First-principles data

Crystal & Space group & Functional & Result & expt. \\
\hline
Bi₂S₃ & R3̄m & r2SCAN+rVV10 & shear modulus 21 GPa; Young's modulus 53 GPa & Bi2S3 (Pnma): Young's modulus = 41.5 GPa \\
CdZnSb₂ & Pca2₁ & r2SCAN meta-GGA & formation energy -0.1 eV/atom & - \\